At the HLE17 level, AgNCO (Cmcm) shows a computed VBM–CBM gap of 3.11 eV. Experimentally, it has an optical gap of 4.0 eV (optical).

At the LAK level, MoPd₄ (R3̄m) shows a computed VBM–CBM gap of 0.00 eV.

According to r²SCAN, Ga₇As₂Sb₅ (R3m) (on the lattice of In7As2Sb5) has a computed VBM–CBM gap of 0.00 eV.

At the HSE06 level, cinnabar cadmium telluride (-1.2% biaxial strain in the (10-10) plane) shows a computed VBM–CBM gap of 1.00 eV. Experiment gives unstrained CdTe (F-43m) a band gap of 1.56 eV (bulk).

At the PBEsol level, Al₃InPSb₃ (R3m) (-2% uniaxial strain along [11-20]) shows a computed VBM–CBM gap of 0.21 eV.

According to DD-r2SCANH, AlGaTeS (P3m1) (-0.8% biaxial strain in the (0001) plane) has a computed VBM–CBM gap of 1.72 eV.

At the v2-sregTM level, ZrLaBa₂O₆ (C2/m) (-2.4% uniaxial strain along [010], other dimensions held) shows a computed VBM–CBM gap of 0.00 eV.

According to GW (G0W0 from r2SCAN), InMg₂KSe₂S₂ (Fmm2) has a computed VBM–CBM gap of 3.55 eV.

According to HSE06, Zn₂CuZr (F4̄3m) (on the lattice of ZrAuZn2) has a computed VBM–CBM gap of 0.00 eV.

According to HSE06, alpha-NaFeO2-type SrHfN2 (R-3m) has a computed VBM–CBM gap of 0.96 eV.

According to r2SCAN+SOC, Ti₄C₂PS (P6̄m2) has a computed VBM–CBM gap of 0.00 eV.

At the LDA level, AlBiO4 (P3121) shows a computed VBM–CBM gap of 1.21 eV.

At the RS-DDH level, HgCdZn₂S₃Se (Pm) shows a computed VBM–CBM gap of 1.63 eV.

According to r2SCAN+D3(BJ), BeCsBrCl₂ (Cc) has a computed VBM–CBM gap of 6.02 eV.

At the r²SCAN level, Sn₂Pd₂Sr (C2/m) shows a computed VBM–CBM gap of 0.00 eV.

According to rMS-RPBEl, Ta₃Si₂ (P4/mbm) has a computed VBM–CBM gap of 0.00 eV.

According to HSE06, MgZn4 (I4/m) (on the lattice of MgAl4) has a computed VBM–CBM gap of 0.00 eV.

According to WC, RhTiAs (F4̄3m) has a computed VBM–CBM gap of 0.82 eV.

At the WC level, GaBiTe2 (R-3m) (remark: doubtful: the gap is so narrow that the bands may be crossed or inverted) shows a computed VBM–CBM gap of 0.11 eV.

According to vdW-DF-cx, LiRb₂Sb (F4̄3m) has a computed VBM–CBM gap of 1.03 eV.

At the TASK level, Ba₂Sb₃AsBi₂ (P1) shows a computed VBM–CBM gap of 0.44 eV.

According to HSE06, calcium sulfide (CaS) (P6₃/mmc) (-1% uniaxial strain along [11-20]) has a computed VBM–CBM gap of 3.60 eV. Experiment gives unstrained CaS (Fm-3m) a band gap of 4.4 eV (indirect).

According to r2SCAN+D3(BJ)-ATM, ScVO2Br2 (Pmm2) has a computed VBM–CBM gap of 0.34 eV.

According to HSE06, WZ aluminum arsenide (-3.6% uniaxial strain along [0001], other dimensions held) has a computed VBM–CBM gap of 2.15 eV. Measurements on unstrained AlAs (F-43m) find a band gap of 2.16 eV (approximate).